First-principles data

Crystal; Space group; Case; Theory; Remark; Result; observed
YbBiO₄; P2/c, no. 13; -; DFT (PBEsol); -; f → unoccupied band transition energy within Hubbard-I 5.3 eV; -
BeSiO₃; Aem2, no. 39; -; DD-r2SCANH; -; DD-r2SCANH minimum direct gap minus fundamental gap 0.19 eV; -
Li6Tl2Pb; Cmmm; no spin; r2SCAN meta-GGA; -; "density ρ 6.14 g/cm³; energy of cohesion 2.09 eV/atom; density of states at the Fermi level 0.319 per eV per atom"; -
ErRhAl; Pnma; -; DFT (PBE); 4f levels left out; calculated band gap 0.00 eV; -
KTl₃Cl₄; Pm-3m, no. 221; -; r2SCAN+rVV10; -; formation energy from the elements -1.45 eV/atom; -
YAlO3; Pnma; -; the RPA on formation and cohesion (on PBEsol's orbitals); -; "RPA formation energy -3.65 eV/atom; cohesive energy E_coh from ACFDT-RPA 6.53 eV/atom"; formation enthalpy = -1813.4 kJ/mol (perovskite, 298 K)
MnFe₂S₄; Pmn2₁, no. 31; -; r2SCAN meta-GGA; -; "maximum local magnetic moment 4.06 μB; saturation magnetic polarisation J_s 0.00 T; energy of the lowest non-ferromagnetic order relative to the ferromagnetic state -459 meV per magnetic atom"; -
half-Heusler LiCaAs; -; -; HSE06 hybrid DFT; -; calculated band gap 2.42 eV; -
CaPtGa; Pnma; -; r2SCAN+rVV10; -; V/N 19.5 Å³/atom; volume = 20.14 Å³/atom (diffraction)
CH₄O₂Se; P-1, no. 2; -; r2SCAN+D4; -; "density ρ 2.53 g/cm³; energy relative to competing phases 333 meV per atom"; -
YMn₇O₁₂; Im-3, no. 204; -; r2SCAN+U; -; formation energy from the elements -2.25 eV/atom; -
Ti₃Tc₃Ge₂Si; P-62m, no. 189; -; r2SCAN meta-GGA; -; "modulus of rigidity (G) 120 GPa; E-modulus 302 GPa"; -
Zn₂InCrTe₄; P-3m1, no. 164; -; r2SCAN+rVV10; -; formation energy from the elements -0.40 eV/atom; -
HgB2O3F2; C2; -; r2SCAN+rVV10; -; compression modulus 113 GPa; -
CuMnWTe₄; P-42c, no. 112; -; r2SCAN meta-GGA; -; V/N 30.6 Å³/atom; -
Be₁₀Al₂C₅N₂; P-3m1, no. 164; -; r2SCAN meta-GGA; -; V/N 7.5 Å³/atom; -